[DFT (LDA)] Ag (space group Fm-3m): average band velocity magnitude at EF = 14.31 10⁵ m/s, E − E_hcp = -6.52 meV/atom
[DFT-PBE] Ta2VC3 (space group Immm, #71), -2.4% (001) biaxial strain: DOS within ~0.2 eV of EF = 0.421 states/eV per atom, elastic strain energy = 26.99 meV/atom, avg. in-plane stress (+ = tension) = -16.87 GPa
[RPBE] InAl2GaPAs3 (space group Pm, #6) (remark: doubtful): orientationally averaged effective hole mass (harmonic average) = 0.200 m_e
[optB88-vdW] ScYAl2O6 (space group P-3m1, #164): orientationally averaged effective hole mass (harmonic average) = 1.188 m_e
[DFT-PBE] RuFeCTe (space group Pmn21, #31) (remark: not the ground state; doubtful: it includes the strain energy of another functional's geometry): formation energy = 0.44 eV atom⁻¹
[DFT-PBEsol] HfMoSi (space group Pnma), +4.5% biaxial strain in the (001) plane, other dimensions held (remark: doubtful: the average over energy may be far from the value at the Fermi level itself, and can even change the other way): DOS within ~0.4 eV of EF = 0.473 states/eV per atom
[PBE+D3(BJ)] WS2 (space group P63/mmc), +1.5% uniaxial strain along [1-100]: elastic strain energy = 2.771 meV/atom, uniaxial tensile stress (negative in compression) = 3.468 GPa
[DFT (r2SCAN)] In2Al2As3Bi (space group Pm, #6): Voigt–Reuss–Hill shear modulus = 31.51 GPa, polycrystalline Young's modulus (Hill) = 79.99 GPa, νH = 0.270, longitudinal acoustic velocity (polycrystalline average) = 4.311 km/s, vt (polycrystal) = 2.422 km/s
[DFT-PBEsol] CdZnSn2O6 (space group R3, #146), -0.5% (0001) biaxial strain: lattice strain Δd/d0 of the (0001) planes = 0.524 %
[revTPSS] CdZnSSe (space group P3m1, #156), -2.25% (0001) biaxial strain, out-of-plane dimension fixed: calculated Eg = 0.92 eV [expt.: Cd0.5Zn0.5S0.5Se0.5 (wurtzite, P63mc): band gap = 2.45 eV (film, 300 K, optical transmission)]
[revPBE] Tl (space group Im-3m, #229): volume per atom = 33.5 Å³ per atom [expt.: volume = 29.25 Å³/atom (diffraction)]
[DFT (LDA)] Ca3SbVO7 (space group I4mm, #107) (remark: doubtful: it includes the strain energy of another functional's geometry): formation energy = -2.57 eV atom⁻¹